Computed values

Formula, Space group, System, Theory, Remark, Result, lab value
Fe2PtCo, Pmmm, -, MACE-MPA-0 (machine-learned potential), -, energy of formation -0.10 eV per atom, -
GeC3O8, C2, -, AM05, -, hole mass (harmonic mean over directions) 2.064 m_e, -
Ta3WSi2, C2, -, r2SCAN, -, lattice constant a 7.919 Å; lattice constant b 6.106 Å; lattice constant c 7.911 Å; density 13.85 g/cm³; mean distance to the nearest neighbour 2.565 Å; β of the conventional cell 101.0 °, -
Ca2MgZn3O6, R3, "-3% biaxial strain in the (0001) plane, other dimensions held", HSE06@PBE, -, computed band gap 3.53 eV, -
ordered Hf0.75Zr0.25S2, P-4m2, on the lattice of Hf3TiS8, vdW-DF-cx, -, computed smallest direct gap 0.566 eV, -
Li2Ni3Ga, R-3m, -1% biaxial strain in the (10-10) plane, PET-OMat-S (machine-learned potential), -, "energy relative to the unstrained cell 1.496 meV/atom; mean in-plane stress, positive in tension -1.855 GPa", -
rutile GeO2, -, -2.4% uniaxial strain along [001], PBEsol, -, volume 9.4 Å³ per atom, unstrained GeO2 (P42/mnm): volume = 9.20 Å³/atom (diffraction)
HfVO4, P-4m2, at 3 GPa, LAK, -, largest spin moment on one atom 1.100 μB, -
wurtzite AlSb, -, -, WC, -, energy of formation -0.13 eV per atom, AlSb (F-43m): formation enthalpy = -50.2 kJ/mol
ordered Ta0.25Nb0.75Co2, P-4m2, -, MACE-MPA-0 (machine-learned potential), -, energy of formation -0.18 eV per atom, -
HfTe2, -, two-dimensional crystal, PW91, without LO-TO splitting, top optical phonon 176 cm⁻¹, -
ordered Mg0.5Zn0.5O, Pmc21, +4.5% shear strain between [001] and [100], PBEsol, -, computed smallest direct gap 1.951 eV, "Mg0.5Zn0.5O (alloy, P63mc): band gap = 4.5 eV (film)"
ordered Ge0.5Si0.5O2, P63mc, at 5 GPa, HSE06@PBE, -, computed smallest direct gap 6.332 eV, -
hcp Ni, P63/mmc, -, LAK, -, net moment 0.73 μB per atom, Ni (Fm-3m): saturation moment per atom = 0.606 μB (extrapolated to 0 K)
Pb4SnS5, Immm, +4.5% shear strain between [100] and [001], r2SCAN, -, energy relative to the unstrained cell 10.19 meV/atom; shear stress 2.767 GPa, -
La2Ag3Pd3Al4, Amm2, -, r2SCAN, -, density of states within about 0.4 eV of the Fermi level 0.495 states/eV per atom, -
CaMg2Bi2, P-3m1, on the lattice of CaMg2Sb2, PET-OMat-S (machine-learned potential), -, elastic constant C44 24.86 GPa; Poisson's ratio (Hill average) 0.288; longitudinal speed of sound in a polycrystal 3.568 km/s; transverse speed of sound in a polycrystal 1.948 km/s; elastic Debye temperature 210.8 K, -
ScInAl2N4, P2/m, -, LAK, doubtful, hole mass (harmonic mean over directions) 0.584 m_e, -
ordered GaP0.5As0.5, Pmn21, -, LDA, -, volume 21.2 Å³ per atom, -
ordered W0.25Mo0.75O3, Pm, "+2.4% biaxial strain in the (001) plane, other dimensions held", B3LYP, -, computed band gap 3.31 eV, -
Ir3Ag3Sb2, P4mm, -, PBEsol, -, density 14.00 g/cm³; mean distance to the nearest neighbour 2.781 Å; lattice constant a 4.058 Å; lattice constant c 8.235 Å; mean distance from the Ir site to its first shell of neighbours 2.808 Å, -
Mg2SeSO2, R3m, -, r2SCAN, -, density of states within about 0.2 eV of the Fermi level 0.207 states/eV per atom, -
ordered Si0.5Sn0.5, P63/mmc, -, SevenNet-0 (machine-learned potential), doubtful: it relaxed to a cell whose proportions differ from the given one's by over 8%, volume 23.3 Å³ per atom, -
Co7Cu3, Amm2, +1% uniaxial strain along [010], PET-OMat-S (machine-learned potential), -, volume 11.2 Å³ per atom, -